Q: What does DFT-PBEsol give for Ga3AlP3As (R3m, #160) ((0001) biaxial strain, ε = +2%)?
A: The unit cell dimension a is 3.965 Å, the c-axis lattice parameter is 37.77 Å, the D_calc is 3.914 g/cc, the average nearest-neighbor distance ⟨dNN⟩ is 2.376 Å, the min. As–1NN distance is 2.438 Å and the longest As bond length in the first coordination shell is 2.452 Å.

Task: estimate the DFT-PBEsol result for ZnPdO2 (Pmna, #53).
Answer: calculated band gap 0.83 eV

Task: estimate the DFT-PBEsol result for TiAl3 (C2/m, #12).
Answer: density of states within about 0.2 eV of the Fermi energy 0.541 states/eV per atom

Task: estimate the DFT-PBEsol result for PtTe (R-3m) (-2% biaxial strain in the (0001) plane).
Answer: density of states within about 0.2 eV of the Fermi energy 0.483 states/eV per atom and average Fermi velocity 8.098 10⁵ m/s

Task: estimate the DFT-r2SCAN result for a two-dimensional crystal of Al2SeS (fixed Ga2SeS cell).
Answer: calculated direct band gap 3.011 eV

Task: estimate the DFT-r2SCAN result for Si2CGe (I-42d, #122) ((001) biaxial strain, ε = +1%).
Answer: me* 0.26 m0

Task: estimate the revTPSS result for PbSrTi2O6 (P4/mmm, #123) (under an applied pressure of 10 GPa) (remark: doubtful).
Answer: me* 0.59 m0

Task: estimate the DFT-PBE result for MgCd3S3Se (R3m, #160) (fixed MgZn3S3Se cell).
Answer: calculated band gap 1.42 eV

Q: What does DFT-PBE give for CuAu-ordered GaAlN2 ((001) biaxial strain, ε = -1%)?
A: The softest optical mode frequency at q = 0 (negative if unstable) is 247.0 cm⁻¹.

Task: estimate the DFT-PBE result for K2SiO3 (Cmc2_1, #36).
Answer: calculated band gap 3.97 eV

Task: estimate the vdW-DF2 result for Rb4GeS4 (P-43m, #215) ((001) biaxial strain, ε = -4.5%) (remark: doubtful).
Answer: me* 0.45 m0

Task: estimate the DFT-PBEsol result for a two-dimensional crystal of InSb3Te6.
Answer: calculated band gap 0.24 eV

Q: What does PET-OMat-S (machine-learned potential) give for Sc2InGaN4 (Pmmm, #47)?
A: The average volume per atom is 11.6 A^3/atom.

Task: estimate the DFT (LDA) result for B2 CoFe (Pm-3m) (at 3 GPa) (remark: without LO-TO splitting).
Answer: maximum zone-center phonon frequency (no LO-TO splitting) 242 cm⁻¹

Q: What does DFT-PBE give for Zr3Ta3Sn4 (Amm2, #38)?
A: The D_calc is 10.12 g/cc, the average nearest-neighbor distance ⟨dNN⟩ is 2.849 Å, the unit cell dimension a is 3.708 Å, the b-axis lattice constant is 10.65 Å, the c-axis lattice parameter is 10.73 Å and the average distance from the Sn site to its first coordination shell is 2.991 Å.

Q: What does SevenNet-0 (machine-learned potential) give for NbMoN2 (P-6m2, #187)?
A: The formation energy per atom is -0.59 eV atom⁻¹.

Q: What does rSCAN give for KMgSb (P4/nmm, #129) ((001) biaxial strain, ε = -4.5%)?
A: The strain energy is 25.38 meV atom⁻¹ and the mean in-plane stress σ∥ (positive = tensile) is -3.008 GPa.

When Ba2FeWO6 (I4/m) is measured, the ordered moment is 3.49 μB (for Fe, 10 K, neutron powder diffraction).
Q: What does PW91 give for Ba2FeWO6 (Fm-3m)?
A: The density of states within about 0.2 eV of the Fermi energy is 0.224 states/eV per atom, the spin polarisation near the Fermi level is -100 % and the highest spin magnetic moment among all atomic sites is 3.611 μB.

Q: What does DFT-PBE give for K4P3Cl3 (Cm, #8) (remark: doubtful)?
A: The harmonic mean of the directional hole effective masses is 4.956 m0.

Task: estimate the DFT-PBEsol result for MoGeSi (I4mm, #107) (uniaxially strained by -1.5% along [001]).
Answer: calculated band gap 0.00 eV

Q: What does rev-vdW-DF2 give for GeSb2SeTe3 (Cm, #8) ((010) biaxial strain, ε = -1%)?
A: The longest Te bond length in the first coordination shell is 3.270 Å and the strain along the (010) plane normal is 0.584 %.

Q: What does DFT-PBEsol give for Ba2FeNbO6 (P4/mmm, #123) ((001) biaxial strain, ε = +3%) (remark: not the ground state)?
A: The magnetic moment is 0.40 μ_B/atom.

When unstrained Ag5SbS4 (stephanite, Cmc21) is measured, the band gap is 1.62 eV (powder, diffuse reflectance spectroscopy).
Q: What does DFT-PBEsol give for stephanite (Ag5SbS4) ((010) biaxial strain, ε = +2%)?
A: The calculated band gap is 0.51 eV.

Task: estimate the DFT-PBE result for ScIn2AlN4 (P4mm) (+2.4% uniaxial strain along [110], other dimensions held).
Answer: harmonic mean of the directional hole effective masses 0.720 m0, strain energy 5.261 meV atom⁻¹ and uniaxial stress σ (positive in tension) 5.966 GPa